WMo3S6Se2 (Pm) (+1% uniaxial strain along [010]) was studied in GFN1-xTB (tight binding) (remark: doubtful: it relaxed to a cell whose proportions differ from the given one's by over 8%), where its volume per atom equals 18.1 Å³/atom.
Within PET-MAD-S 1.6 (machine-learned potential), PbSi5N8 (Pm) is found to have a volume per atom of 11.4 Å³/atom.
Within SevenNet-l3i5 (machine-learned potential), HfRu2TiO8 (hafnium ruthenium titanium oxide) (P4mm) is found to have a volume per atom of 9.9 Å³/atom.
Li2Ag intermetallic (R3m) was studied in rev-vdW-DF2, where its volume per atom equals 17.6 Å³/atom.
Within MACE-MPA-0+D3(BJ) (machine-learned potential), Ba2Zr6BCl17 (I4/m) (pressurized to 1.5 GPa) is found to have a volume per atom of 23.9 Å³/atom. Measurements on Ba2Zr6BCl17 (I4/m) at ambient pressure find a volume of 25.01 Å³/atom (diffraction).
Ba4CaZr5O15 (barium calcium zirconium oxide) (Cmmm) was studied in PET-OMat-S (machine-learned potential), where its volume per atom equals 15.0 Å³/atom.
Within EAM (force field), Ni2Cu3 intermetallic (C2/m) (ε_biax = -1.2% in the (001) plane) is found to have a volume per atom of 11.5 Å³/atom.
ordered Sc0.5In0.5N (R-3m) (ε_biax = -0.75% in the (0001) plane) was studied in PET-OMat-S+D3(BJ) (machine-learned potential), where its volume per atom equals 11.8 Å³/atom.
Within LDA, CsPbIBr2 (P4/mmm) is found to have a volume per atom of 41.2 Å³/atom.
ordered HgSe0.5S0.5 (P-4m2) (ε_biax = -3.6% in the (100) plane) was studied in SevenNet-l3i5 (machine-learned potential), where its volume per atom equals 27.9 Å³/atom.
NaLaHfSnO6 (I-4) (uniaxial [110] strain of -0.8%) was studied in r²SCAN, where its volume per atom equals 13.0 Å³/atom.
Within GGA-PBEsol, zinc-blende MgTe is found to have a volume per atom of 33.4 Å³/atom. When MgTe (P63mc) is measured, the volume is 32.42 Å³/atom (diffraction).